Task: estimate the r2SCAN result for Zn7V3O12(SO4)(OH)3 in P6_3mc.
Answer: pressure coefficient of the band gap dE_g/dP -2.4 meV/GPa, computed ∂E_g/∂(ln V) 0.25 eV, computed logarithmic volume derivative of the minimum direct bandgap 0.26 eV and bulk modulus of elasticity 102 GPa

Q: What does r2SCAN give for BaTe2O6 in Cmcm?
A: The pressure coefficient of the band gap dE_g/dP is 32.3 meV/GPa, the computed ∂E_g/∂(ln V) is -2.53 eV, the computed logarithmic volume derivative of the minimum direct bandgap is -0.50 eV and the bulk modulus of elasticity is 78.2 GPa.
Experimentally, it has a bulk modulus of 88 GPa (synchrotron X-ray diffraction in a diamond-anvil cell).

Q: What does r2SCAN+rVV10 give for CdIn2Cl4 in Pbam?
A: The pressure coefficient of the band gap dE_g/dP is -342 meV/GPa, the computed ∂E_g/∂(ln V) is 6.54 eV, the computed logarithmic volume derivative of the minimum direct bandgap is 6.54 eV and the bulk modulus of elasticity is 19.1 GPa.

Q: What does r2SCAN give for Li2Sr6Cr2ON8 in P-1?
A: The pressure coefficient of the band gap dE_g/dP is 12.8 meV/GPa, the computed ∂E_g/∂(ln V) is -1.01 eV, the computed logarithmic volume derivative of the minimum direct bandgap is -1.05 eV and the bulk modulus of elasticity is 79.3 GPa.

Task: estimate the r2SCAN result for potassium hexafluororhodate(IV) (K2RhF6) in P-3m1.
Answer: pressure coefficient of the band gap dE_g/dP -16.9 meV/GPa, computed ∂E_g/∂(ln V) 0.56 eV, computed logarithmic volume derivative of the minimum direct bandgap 0.30 eV, relative change in magnetic moment per unit volumetric strain, (dM/M)/(dV/V) 0.05 and bulk modulus of elasticity 32.9 GPa

Task: estimate the r2SCAN+rVV10 result for cesium hydride (CsH) in Pm-3m.
Answer: pressure coefficient of the band gap dE_g/dP -21.0 meV/GPa, computed ∂E_g/∂(ln V) 0.33 eV, computed logarithmic volume derivative of the minimum direct bandgap 0.33 eV and bulk modulus of elasticity 15.7 GPa
Experimentally, CsH (Pm-3m) has a bulk modulus of 14.2 GPa (8-coordinate, high-pressure phase).

Task: estimate the r2SCAN result for MgZn3S4 in P-43m.
Answer: pressure coefficient of the band gap dE_g/dP 62.1 meV/GPa, computed ∂E_g/∂(ln V) -4.54 eV, computed logarithmic volume derivative of the minimum direct bandgap -4.54 eV and bulk modulus of elasticity 73.2 GPa

Q: What does r2SCAN give for Pb3Cu3(PO4)4 in C2/c?
A: The pressure coefficient of the band gap dE_g/dP is 10.3 meV/GPa, the computed ∂E_g/∂(ln V) is -0.69 eV, the computed logarithmic volume derivative of the minimum direct bandgap is -0.85 eV, the relative change in magnetic moment per unit volumetric strain, (dM/M)/(dV/V) is 0.07 and the bulk modulus of elasticity is 66.6 GPa.

Q: What does r2SCAN give for wurtzite boron arsenide?
A: The pressure coefficient of the band gap dE_g/dP is -7.8 meV/GPa, the computed ∂E_g/∂(ln V) is 1.10 eV, the computed logarithmic volume derivative of the minimum direct bandgap is -5.17 eV and the bulk modulus of elasticity is 141 GPa.
In the lab, BAs (cubic, F-43m) shows a bulk modulus of 148 GPa.

Q: What does r2SCAN+rVV10 give for Rb2Li2ZrTe4 in C222?
A: The pressure coefficient of the band gap dE_g/dP is -115 meV/GPa, the computed ∂E_g/∂(ln V) is 1.84 eV, the computed logarithmic volume derivative of the minimum direct bandgap is 1.84 eV and the bulk modulus of elasticity is 16.0 GPa.

Q: What does r2SCAN+U+rVV10 give for Ca2FeO3Br in P4/nmm?
A: The pressure coefficient of the band gap dE_g/dP is -6.0 meV/GPa, the computed ∂E_g/∂(ln V) is 0.26 eV, the computed logarithmic volume derivative of the minimum direct bandgap is 0.16 eV, the relative change in magnetic moment per unit volumetric strain, (dM/M)/(dV/V) is 0.03 and the bulk modulus of elasticity is 43.2 GPa.

Task: estimate the r2SCAN result for LaPtF7 in P2_1/c.
Answer: pressure coefficient of the band gap dE_g/dP 27.0 meV/GPa, computed ∂E_g/∂(ln V) -1.02 eV, computed logarithmic volume derivative of the minimum direct bandgap -1.03 eV and bulk modulus of elasticity 37.6 GPa

Q: What does r2SCAN+rVV10 give for CsAg2I3 in Pnma?
A: The pressure coefficient of the band gap dE_g/dP is -47.9 meV/GPa, the computed ∂E_g/∂(ln V) is 0.65 eV, the computed logarithmic volume derivative of the minimum direct bandgap is 0.65 eV and the bulk modulus of elasticity is 13.5 GPa.

Task: estimate the r2SCAN+rVV10 result for PdN2F3 in C2/m.
Answer: pressure coefficient of the band gap dE_g/dP -36.2 meV/GPa, computed ∂E_g/∂(ln V) 0.63 eV, computed logarithmic volume derivative of the minimum direct bandgap 0.75 eV, relative change in magnetic moment per unit volumetric strain, (dM/M)/(dV/V) 0.40 and bulk modulus of elasticity 17.4 GPa

Task: estimate the r2SCAN+rVV10 result for C11H15N3O3 in P2_1.
Answer: pressure coefficient of the band gap dE_g/dP -59.9 meV/GPa, computed ∂E_g/∂(ln V) 0.69 eV, computed logarithmic volume derivative of the minimum direct bandgap 0.75 eV and bulk modulus of elasticity 11.5 GPa

Q: What does r2SCAN give for AgZnScF6 in P-31c?
A: The pressure coefficient of the band gap dE_g/dP is -57.7 meV/GPa, the computed ∂E_g/∂(ln V) is 2.46 eV, the computed logarithmic volume derivative of the minimum direct bandgap is 2.29 eV and the bulk modulus of elasticity is 42.6 GPa.

Task: estimate the r2SCAN result for Ta2RuPtSn2 in I-42d.
Answer: pressure coefficient of the band gap dE_g/dP 1.4 meV/GPa, computed ∂E_g/∂(ln V) -0.25 eV, computed logarithmic volume derivative of the minimum direct bandgap -0.07 eV and bulk modulus of elasticity 183 GPa

Q: What does r2SCAN give for yttrium gallium garnet (Y3Ga5O12)?
A: The pressure coefficient of the band gap dE_g/dP is 38.1 meV/GPa, the computed ∂E_g/∂(ln V) is -6.69 eV, the computed logarithmic volume derivative of the minimum direct bandgap is -6.69 eV and the bulk modulus of elasticity is 176 GPa.
In experiments on Y3Ga5O12 (Ia-3d), the bulk modulus is 175 GPa (garnet, single crystal, from measured elastic constants, Brillouin scattering).

Task: estimate the r2SCAN result for Er(SeO3)Cl in Pnma (remark: 4f levels left out).
Answer: pressure coefficient of the band gap dE_g/dP -50.9 meV/GPa, computed ∂E_g/∂(ln V) 1.86 eV and bulk modulus of elasticity 36.5 GPa

Task: estimate the r2SCAN result for CuInZrS3 in P2_1/m.
Answer: pressure coefficient of the band gap dE_g/dP -23.2 meV/GPa, computed ∂E_g/∂(ln V) 0.85 eV, computed logarithmic volume derivative of the minimum direct bandgap 0.56 eV and bulk modulus of elasticity 36.7 GPa

Task: estimate the r2SCAN result for Nb2F5 in Im-3m.
Answer: pressure coefficient of the band gap dE_g/dP -1.2 meV/GPa, computed ∂E_g/∂(ln V) 0.09 eV, computed logarithmic volume derivative of the minimum direct bandgap -1.77 eV, relative change in magnetic moment per unit volumetric strain, (dM/M)/(dV/V) -0.02 and bulk modulus of elasticity 74.7 GPa

Q: What does r2SCAN+U give for Ba2MnTiO6 in Fm-3m?
A: The pressure coefficient of the band gap dE_g/dP is 37.9 meV/GPa, the computed ∂E_g/∂(ln V) is -6.66 eV, the computed logarithmic volume derivative of the minimum direct bandgap is -6.66 eV, the relative change in magnetic moment per unit volumetric strain, (dM/M)/(dV/V) is 0.67 and the bulk modulus of elasticity is 176 GPa.

Task: estimate the r2SCAN+rVV10 result for Ca4As3 in Pbam.
Answer: pressure coefficient of the band gap dE_g/dP -45.4 meV/GPa, computed ∂E_g/∂(ln V) 2.06 eV, computed logarithmic volume derivative of the minimum direct bandgap 1.35 eV and bulk modulus of elasticity 45.4 GPa

Q: What does r2SCAN+rVV10 give for beta-germanium monotelluride?
A: The pressure coefficient of the band gap dE_g/dP is -73.3 meV/GPa, the computed ∂E_g/∂(ln V) is 4.09 eV, the computed logarithmic volume derivative of the minimum direct bandgap is 4.09 eV and the bulk modulus of elasticity is 55.8 GPa.
In experiments on GeTe (rhombohedral, R3m), the bulk modulus is 38.7 GPa (ceramic, 300 K, derived from ultrasonic sound velocities).

Q: What does r2SCAN give for RbSO4F in P-1?
A: The pressure coefficient of the band gap dE_g/dP is -9.6 meV/GPa, the computed ∂E_g/∂(ln V) is 0.17 eV, the computed logarithmic volume derivative of the minimum direct bandgap is 0.19 eV and the bulk modulus of elasticity is 18.0 GPa.

Task: estimate the r2SCAN result for ScHTe in P-6m2.
Answer: pressure coefficient of the band gap dE_g/dP -10.3 meV/GPa, computed ∂E_g/∂(ln V) 0.83 eV, computed logarithmic volume derivative of the minimum direct bandgap 0.46 eV and bulk modulus of elasticity 80.4 GPa

Q: What does r2SCAN+rVV10 give for β-tin monoselenide in Cmcm?
A: The pressure coefficient of the band gap dE_g/dP is -96.0 meV/GPa, the computed ∂E_g/∂(ln V) is 3.33 eV, the computed logarithmic volume derivative of the minimum direct bandgap is 2.78 eV and the bulk modulus of elasticity is 34.7 GPa.
In the lab, SnSe (alpha-SnSe, GeS type, orthorhombic Pnma) shows a bulk modulus of 31.1 GPa (synchrotron powder XRD in DAC).

Q: What does r2SCAN give for Ba4Lu6O13 in Iba2?
A: The pressure coefficient of the band gap dE_g/dP is -17.7 meV/GPa, the computed ∂E_g/∂(ln V) is 1.90 eV, the computed logarithmic volume derivative of the minimum direct bandgap is 1.90 eV and the bulk modulus of elasticity is 107 GPa.

Q: What does r2SCAN give for PtSO4 in P42/m?
A: The pressure coefficient of the band gap dE_g/dP is 34.4 meV/GPa, the computed ∂E_g/∂(ln V) is -0.98 eV, the computed logarithmic volume derivative of the minimum direct bandgap is -1.16 eV and the bulk modulus of elasticity is 28.6 GPa.

Task: estimate the r2SCAN result for lead squarate (PbC4O4) in I4_1/amd.
Answer: pressure coefficient of the band gap dE_g/dP -95.8 meV/GPa, computed ∂E_g/∂(ln V) 4.95 eV, computed logarithmic volume derivative of the minimum direct bandgap 3.33 eV and bulk modulus of elasticity 51.7 GPa

Task: estimate the r2SCAN result for ZnIr2Se4 in Fd-3m.
Answer: pressure coefficient of the band gap dE_g/dP 11.1 meV/GPa, computed ∂E_g/∂(ln V) -1.12 eV, computed logarithmic volume derivative of the minimum direct bandgap -0.80 eV and bulk modulus of elasticity 101 GPa

Q: What does r2SCAN+U give for NiReF6 in R-3?
A: The pressure coefficient of the band gap dE_g/dP is -14.3 meV/GPa, the computed ∂E_g/∂(ln V) is 0.48 eV, the computed logarithmic volume derivative of the minimum direct bandgap is -2.17 eV, the relative change in magnetic moment per unit volumetric strain, (dM/M)/(dV/V) is 0.06 and the bulk modulus of elasticity is 33.8 GPa.